compound & symmetry & system & functional & remark & result & measured \\
\hline
BiRuO3 & R3m & - & AM05 & - & density of states within about 0.2 eV of the Fermi level 0.669 states/eV per atom; largest spin moment on one atom 0.000 μB & - \\
LiIr & P-6m2 & - & PBEsol & - & lattice constant a 2.639 Å; lattice constant c 4.364 Å; density 12.57 g/cm³; mean distance to the nearest neighbour 2.639 Å; shortest distance from Ir to its first shell of neighbours 2.639 Å; longest distance from Ir to its first shell of neighbours 2.661 Å & a = 2.649, c = 4.397 Å (diffraction) \\
MgScAlO4 & R3m & +0.5% biaxial strain in the (0001) plane & PBEsol & - & energy relative to the unstrained cell 0.513 meV/atom; mean in-plane stress, positive in tension 1.496 GPa & - \\
Mo3Zr2N5 & R-3m & - & MACE-MPA-0 (machine-learned potential) & - & volume 11.3 Å³/atom & - \\
Hf4Mo2BN & P-3m1 & - & revTPSS & - & density of states within about 0.2 eV of the Fermi level 0.928 states/eV per atom & - \\
β-MgPd3 & Pm-3m & - & PBEsol & - & bulk modulus 152 GPa & - \\
SrSnTe3 & P6_3/mmc & - & PBEsol & - & density of states within about 0.2 eV of the Fermi level 0.685 states/eV per atom & - \\
Ba3HfNb2O9 & P4/mmm & - & MACE-MPA-0 (machine-learned potential) & without LO-TO splitting & highest zone-center phonon frequency 646 cm-1 & - \\
L11 NiCu & - & at 2 GPa & PET-MAD-S 1.6 (machine-learned potential) & - & volume 10.7 Å³/atom & - \\
NiAl2 & Cmcm & - & PBEsol & - & volume 13.1 Å³/atom & - \\
MnFe2Ni & P4/mmm & - & LDA & doubtful & density of states within about 0.2 eV of the Fermi level 1.338 states/eV per atom; mean Fermi velocity 2.825 10⁵ m/s; spin polarisation near the Fermi level -2.32 %; largest spin moment on one atom 1.219 μB & - \\
vacancy-ordered double perovskite Rb2SnCl6 & - & +3% uniaxial strain along [110] & r2SCAN & - & energy relative to the unstrained cell 1.441 meV/atom; uniaxial stress, positive in tension 0.490 GPa & - \\
Na3As-type Li3P & - & - & RPBE+D3 & - & volume 14.1 Å³/atom & volume 14.63 Å³/atom (167 K, diffraction) \\
Sr2ZrNbO6 & P4/mmm & at 4 GPa & revPBE & - & volume 13.9 Å³/atom & - \\
TlInS2-II & R-3m & - & LDA & without LO-TO splitting & highest zone-center phonon frequency 275 cm-1 & - \\
θ-TaN & P-6m2 & -3% biaxial strain in the (0001) plane & PBEsol & - & density of states within about 0.2 eV of the Fermi level 0.031 states/eV per atom; energy relative to the unstrained cell 53.56 meV/atom; mean in-plane stress, positive in tension -28.05 GPa & - \\
Mn3Ni & Pm-3m & - & MACE-MPA-0 (machine-learned potential) & - & longitudinal speed of sound in a polycrystal 5.594 km/s; transverse speed of sound in a polycrystal 3.585 km/s; elastic Debye temperature 521.8 K & - \\
NaAgO & I4/mmm & started as I-4m2 & r2SCAN & - & energy relative to the I4/mmm structure 0.00 meV/atom & - \\
cubic perovskite CsPbI3 & - & - & LDA & - & volume 46.6 Å³/atom & CsPbI3 (Pnma): volume 44.51 Å³/atom (295 K, diffraction) \\
V2H & I4_1/amd & - & PBEsol & - & density of states within about 0.4 eV of the Fermi level 0.682 states/eV per atom & - \\
Be2TiGeO6 & R3 & - & PBE & - & formation energy -2.28 eV/atom & - \\
fluorite RuO2 & - & - & HSEsol & - & computed smallest direct gap 2.996 eV & - \\
FePt2Ni & P4/mmm & +1% biaxial strain in the (110) plane & PBE & - & density of states within about 0.2 eV of the Fermi level 0.865 states/eV per atom; spin polarisation near the Fermi level -54.54 %; largest spin moment on one atom 3.199 μB; energy relative to the unstrained cell 3.218 meV/atom; mean in-plane stress, positive in tension 3.757 GPa & - \\
HfSn3O8 & Cmmm & -0.5% biaxial strain in the (001) plane & PBE & without LO-TO splitting & highest zone-center phonon frequency 738 cm-1 & - \\
rock-salt ZrN & - & - & r2SCAN & - & formation energy -1.99 eV/atom & formation enthalpy -87 kcal/mol (298 K) \\
NaNb4O5F & P4/mmm & +1% biaxial strain in the (001) plane & r2SCAN & - & lattice constant a 4.195 Å; lattice constant c 8.193 Å; density 5.685 g/cm³; mean distance to the nearest neighbour 2.175 Å; shortest distance from F to its first shell of neighbours 2.129 Å; longest distance from F to its first shell of neighbours 2.129 Å & - \\
HgCdSeTe & Pmm2 & -4.5% biaxial strain in the (010) plane, other dimensions held & PBEsol & - & energy relative to the unstrained cell 45.82 meV/atom; mean in-plane stress, positive in tension -5.565 GPa & - \\
n = 3 Ruddlesden–Popper Sr4Ti3O10 & - & - & r2SCAN & - & formation energy -3.42 eV/atom & - \\
ScAl3N4 & Pm & - & PBE & - & density 3.268 g/cm³; mean distance to the nearest neighbour 1.917 Å; lattice constant a 5.083 Å; lattice constant b 3.222 Å; lattice constant c 5.643 Å; β of the conventional cell 90.31 ° & - \\
Mg3Ag13 & P4mm & - & PET-OMAD-S (machine-learned potential) & - & formation energy -0.13 eV/atom & - \\
Ti2MoFe & P2/m & - & PBE & - & lattice constant a 2.766 Å; lattice constant b 4.136 Å; lattice constant c 5.141 Å; density 7.058 g/cm³; mean distance to the nearest neighbour 2.567 Å; β of the conventional cell 98.02 ° & - \\
YAlO3 & R-3c & - & r2SCAN & - & volume 10.1 Å³/atom & YAlO3 (P63/mmc): volume 12.34 Å³/atom (diffraction) \\